QSGW with the vertex predicts that IrSbP (space group P2₁/c) has a quasiparticle band gap from QSGW including vertex corrections of 1.28 eV and a minimum direct band gap from QSGW with vertex corrections of 1.28 eV.

QSGW with the vertex predicts that Li₃TaO₄ (space group Pmn2₁) has a quasiparticle band gap from QSGW including vertex corrections of 9.05 eV and a minimum direct band gap from QSGW with vertex corrections of 9.27 eV. As measured, Li3TaO4 (alloy, Fm-3m) has a band gap of 4.65 eV and a smallest direct gap of 4.95 eV (diffuse reflectance).

QSGW with the vertex predicts that Li₂Mo₃S₄ (space group P1) has a quasiparticle band gap from QSGW including vertex corrections of 2.06 eV and a minimum direct band gap from QSGW with vertex corrections of 2.16 eV.

QSGW with the vertex predicts that OsSeS (space group P2₁3) has a quasiparticle band gap from QSGW including vertex corrections of 0.72 eV and a minimum direct band gap from QSGW with vertex corrections of 1.06 eV.

QSGW with the vertex predicts that CaCdS₂ (space group R3̄m) has a quasiparticle band gap from QSGW including vertex corrections of 3.90 eV and a minimum direct band gap from QSGW with vertex corrections of 4.11 eV.

QSGW with the vertex predicts that trigonal Y₂O₂S has a quasiparticle band gap from QSGW including vertex corrections of 5.01 eV and a minimum direct band gap from QSGW with vertex corrections of 5.19 eV. As measured, Y2O2S (P-3m1) has a band gap of 4.7 eV.

QSGW with the vertex predicts that wurtzite-derived Zn₃WN₄ has a quasiparticle band gap from QSGW including vertex corrections of 4.26 eV and a minimum direct band gap from QSGW with vertex corrections of 4.48 eV. Experiment gives it a band gap of 4.0 eV (powder, diffuse reflectance).

QSGW with the vertex gives PbBi₂O₄ (space group Cmcm) a quasiparticle band gap from QSGW including vertex corrections of 2.97 eV and a minimum direct band gap from QSGW with vertex corrections of 3.39 eV.

QSGW with the vertex predicts that Ruddlesden–Popper Ba₃Zr₂O₇ has a quasiparticle band gap from QSGW including vertex corrections of 6.12 eV and a minimum direct band gap from QSGW with vertex corrections of 6.37 eV.

QSGW with the vertex gives chalcopyrite ZnGeAs₂ (space group I4̄2d) a quasiparticle band gap from QSGW including vertex corrections of 1.18 eV and a minimum direct band gap from QSGW with vertex corrections of 1.18 eV. Experiment gives it a band gap of 1.15 eV and a band gap of 1.16 eV (thermal gap, extrapolated to 0 K, conductivity).

QSGW with the vertex gives normal spinel Mg₂SnO₄ a quasiparticle band gap from QSGW including vertex corrections of 5.68 eV and a minimum direct band gap from QSGW with vertex corrections of 5.68 eV.

QSGW with the vertex gives ordered ScGa₀.₅Al₀.₅O₃ (space group R3m) a quasiparticle band gap from QSGW including vertex corrections of 6.94 eV and a minimum direct band gap from QSGW with vertex corrections of 6.94 eV.